Calculated properties

* Zr-Ni-Li compound Zr<sub>2</sub>Ni<sub>2</sub>Li [No. 127]: hybrid DFT (HSE06) electronic density of states near the Fermi level (within about 0.4 eV) 0.536 states/eV per atom
* Mo<sub>3</sub>S<sub>7</sub>SnTe [No. 156], chromium on the molybdenum site (site 1 of 3), 1 in 9: r²SCAN+rVV10 electronic density of states near the Fermi level (within about 0.4 eV) 0.120 states/eV per atom, total spin magnetic moment of the cell 0.021 μB, maximum local spin moment 1.891 μB
* Fe-Co compound FeCo<sub>4</sub> [No. 164]: hybrid DFT (HSE06) electronic density of states near the Fermi level (within about 0.4 eV) 0.438 states/eV per atom, spin polarization ratio near the Fermi energy -50.70 %, maximum local spin moment 3.117 μB
* YRu<sub>2</sub>Ga<sub>2</sub>C (yttrium ruthenium gallium carbide) [No. 123], neutral yttrium on the ruthenium site, 24-atom cell: DFT (r2SCAN) electronic density of states near the Fermi level (within about 0.4 eV) 0.444 states/eV per atom
* Cu-Co-Al compound CuCo<sub>3</sub>Al<sub>2</sub> [No. 123]: optB86b-vdW electronic density of states near the Fermi level (within about 0.4 eV) 0.943 states/eV per atom, spin polarization ratio near the Fermi energy -24.90 %, maximum local spin moment 0.432 μB
* V-Ir-Zn compound V<sub>2</sub>Ir<sub>3</sub>Zn [No. 123], copper on the zinc site, 1 in 4: DFT-PBEsol electronic density of states near the Fermi level (within about 0.4 eV) 0.875 states/eV per atom
* TiSe<sub>2</sub> (titanium selenide) [No. 12], indium on the titanium site, 1 in 12: GFN1-xTB (tight binding) electronic density of states near the Fermi level (within about 0.4 eV) 1.170 states/eV per atom
* ZrP (zirconium phosphide) [No. 160]: SCAN electronic density of states near the Fermi level (within about 0.4 eV) 0.258 states/eV per atom
* Heusler AlMn<sub>2</sub>V [No. 225]: WC (remark: doubtful) electronic density of states near the Fermi level (within about 0.4 eV) 0.691 states/eV per atom, spin polarization ratio near the Fermi energy -76.15 %, maximum local spin moment 1.312 μB [lab value: ordered moment 1.5 μB (for Mn, give or take 0.3, by neutron diffraction)]
* Ag-Sn compound Ag<sub>8</sub>Sn<sub>3</sub> [No. 12], antimony on the tin site (next to 11 Ag and 1 Sn), 1 in 9: DFT (r2SCAN) electronic density of states near the Fermi level (within about 0.4 eV) 0.295 states/eV per atom
* La3FeAl3Si2 [P31m]: DFT (r2SCAN) electronic density of states near the Fermi level (within about 0.4 eV) 0.516 states/eV per atom
* CoNbGe<sub>2</sub> (cobalt niobium germanide) [No. 129], neutral germanium on the cobalt site, 32-atom cell: DFT-PBEsol electronic density of states near the Fermi level (within about 0.4 eV) 0.626 states/eV per atom, spin polarization ratio near the Fermi energy -0.10 %, total spin magnetic moment of the cell 0.246 μB, maximum local spin moment 0.297 μB
* Ti-Nb-V compound TiNbV<sub>4</sub> [No. 216], tungsten on the niobium site, 1 in 4: r²SCAN+SOC electronic density of states near the Fermi level (within about 0.4 eV) 1.560 states/eV per atom
* C<sub>2</sub>HfN<sub>3</sub>Ti<sub>4</sub> [No. 160]: DFT (r2SCAN) electronic density of states near the Fermi level (within about 0.4 eV) 0.327 states/eV per atom
* Ca2Pt4GaSi3 [P-4m2], neutral Pt-on-Si antisite (5-fold site), 40-atom cell: hybrid DFT (HSE06) electronic density of states near the Fermi level (within about 0.4 eV) 0.390 states/eV per atom
* ordered Ba<sub>0.5</sub>Ca<sub>0.5</sub>ZnGa [No. 164], cadmium on the gallium site, 1 in 8: BEEF-vdW electronic density of states near the Fermi level (within about 0.4 eV) 0.557 states/eV per atom
* Pt3Au [Cmmm], Ag substituting for Au, 1 in 8: mTASK electronic density of states near the Fermi level (within about 0.4 eV) 1.026 states/eV per atom
* TaW2 [I4/mmm], neutral Ta-on-W antisite, 27-atom cell: DFT (r2SCAN) electronic density of states near the Fermi level (within about 0.4 eV) 0.503 states/eV per atom
* Zr-Cu-Al compound ZrCu<sub>7</sub>Al<sub>5</sub> [No. 8], cadmium on the aluminum site (next to 5 Al, 8 Cu and 1 Zr), 1 in 10: hybrid DFT (HSE06) electronic density of states near the Fermi level (within about 0.4 eV) 0.245 states/eV per atom
* Zr12Mn2CuAu [Cmmm]: DFT-PBEsol electronic density of states near the Fermi level (within about 0.4 eV) 1.035 states/eV per atom, alloy formation enthalpy from the Cmmm parent compounds Zr<sub>6</sub>MnAu and Zr<sub>6</sub>MnCu 3.791 meV atom⁻¹
* La<sub>2</sub>NiCuGe<sub>4</sub> (lanthanum nickel copper germanide) [No. 5]: DFT (r2SCAN) electronic density of states near the Fermi level (within about 0.4 eV) 0.334 states/eV per atom
* Pd<sub>4</sub>NiAlP (palladium nickel aluminum phosphide) [No. 123], neutral missing nickel atom, 28-atom cell: hybrid DFT (HSE06) electronic density of states near the Fermi level (within about 0.4 eV) 0.178 states/eV per atom
* NbFeSe<sub>2</sub> (niobium iron selenide) [No. 14], ruthenium on the iron site, 1 in 8: r²SCAN+D3(BJ) electronic density of states near the Fermi level (within about 0.4 eV) 0.382 states/eV per atom, spin polarization ratio near the Fermi energy -10.85 %, total spin magnetic moment of the cell 14.96 μB, maximum local spin moment 2.848 μB
* CHfN<sub>3</sub>Ti<sub>3</sub> [No. 221]: HISS electronic density of states near the Fermi level (within about 0.4 eV) 0.305 states/eV per atom